DFT results

Compound  Symmetry  Case  Functional  Remark  Result  experiment
face-centered cubic Mo  -  -  PBEsol  -  ρ 10.25 g/cm³; ⟨d$_{NN}$⟩ 2.801 Å; cell parameter a 3.962 Å; average nearest-neighbor distance at the 12-coordinate Mo site 2.801 Å  Mo (cubic, Im-3m): density 10.2 g/cm³
CuAl$_{5}$  R-3c, no. 167  -  PBEsol  -  ρ 3.570 g/cm³; ⟨d$_{NN}$⟩ 2.780 Å; cell parameter a 4.846 Å; c 27.24 Å; average nearest-neighbor distance at the 12-coordinate Cu site 2.789 Å  -
AlBN2  Pmn21  -  PBEsol  -  ρ 3.416 g/cm³; ⟨d$_{NN}$⟩ 1.636 Å; cell parameter a 2.821 Å; cell length b 5.042 Å; c 4.499 Å; average nearest-neighbor distance at the 4-coordinate Al site 1.851 Å  -
Ta$_{2}$W$_{3}$  C2/m, no. 12  -  PBEsol  -  ρ 18.55 g/cm³; ⟨d$_{NN}$⟩ 2.728 Å; cell parameter a 13.15 Å; cell length b 4.517 Å; c 2.779 Å; β angle of the conventional unit cell 97.82 °  -
Ti4ZrN5  R-3m  -  PBEsol  -  ρ 5.984 g/cm³; ⟨d$_{NN}$⟩ 2.125 Å; cell parameter a 3.021 Å; c 37.15 Å; average nearest-neighbor distance at the 6-coordinate Ti site 2.116 Å  -
La$_{3}$ScO$_{6}$  P3m1, no. 156  -  PBEsol  -  ρ 6.288 g/cm³; ⟨d$_{NN}$⟩ 2.292 Å; cell parameter a 3.809 Å; c 11.72 Å; average nearest-neighbor distance at the 4-coordinate Sc site 2.163 Å  -
L10 FePt  P4/mmm, no. 123  -  PBE  -  ρ 14.89 g/cm³; ⟨d$_{NN}$⟩ 2.695 Å; cell parameter a 2.726 Å; c 3.767 Å; average nearest-neighbor distance at the 12-coordinate Pt site 2.705 Å  a = 2.722, c = 3.7 Å; FePt (tetraferroplatinum, P4/mmm): density 15.07 g/cm³
Ba$_{2}$ScSbO$_{6}$  P4/mmm, no. 123  P4/mmm-ordered, unlike-pair fraction 67%  PBE  -  ρ 6.227 g/cm³; ⟨d$_{NN}$⟩ 2.206 Å  Ba2ScSbO6 (tetragonal): density 6.54 g/cm³
MgY2C2  P-6m2  -  r2SCAN  -  ρ 4.091 g/cm³; ⟨d$_{NN}$⟩ 2.330 Å; cell parameter a 3.772 Å; c 7.449 Å; average nearest-neighbor distance at the 5-coordinate Y site 2.558 Å  -
cubic PbZrO$_{3}$  -  starting symmetry: Pmmm  PBEsol  -  ρ 8.104 g/cm³; ⟨d$_{NN}$⟩ 2.242 Å; cell parameter a 4.140 Å; shortest Pb nearest-neighbor distance 2.928 Å  density 7.9826 g/cm³ (cubic perovskite, 520 K, X-ray density from lattice constant), a = 4.161 Å (cubic perovskite, 520 K)
Al5P4Sb  I-4  -  PBEsol  -  ρ 2.879 g/cm³; ⟨d$_{NN}$⟩ 2.398 Å; cell parameter a 8.849 Å; c 5.607 Å; average nearest-neighbor distance at the 4-coordinate Al site 2.429 Å  -
SrCd$_{2}$P$_{2}$  P-3m1, no. 164  -  PBE  -  ρ 5.113 g/cm³; ⟨d$_{NN}$⟩ 2.753 Å; cell parameter a 4.380 Å; c 7.319 Å; average nearest-neighbor distance at the 7-coordinate P site 2.882 Å  a = 4.338 Å (powder, Guinier X-ray diffraction)
CoAgAl  F-43m, no. 216  -  r2SCAN  not the ground state  ρ 6.179 g/cm³; ⟨d$_{NN}$⟩ 2.567 Å; cell parameter a 5.928 Å; average nearest-neighbor distance at the 8-coordinate Ag site 2.567 Å  -
CaNiPCl  I-4m2, no. 119  -  PBE  -  ρ 3.346 g/cm³; ⟨d$_{NN}$⟩ 2.504 Å; cell parameter a 5.409 Å; c 11.21 Å; average nearest-neighbor distance at the 5-coordinate Ca site 2.714 Å  -
SrH$_{2}$  Fm-3m, no. 225  -  PBE  -  ρ 2.948 g/cm³; ⟨d$_{NN}$⟩ 2.540 Å; cell parameter a 5.867 Å; average nearest-neighbor distance at the 4-coordinate H site 2.540 Å  SrH2 (distorted PbCl2 type, Pnma): density 3.27 g/cm³
L12 NiPt$_{3}$  Pm-3m, no. 221  -  PBE  not the ground state  ρ 18.36 g/cm³; ⟨d$_{NN}$⟩ 2.741 Å; cell parameter a 3.876 Å; average nearest-neighbor distance at the 12-coordinate Ni site 2.741 Å  -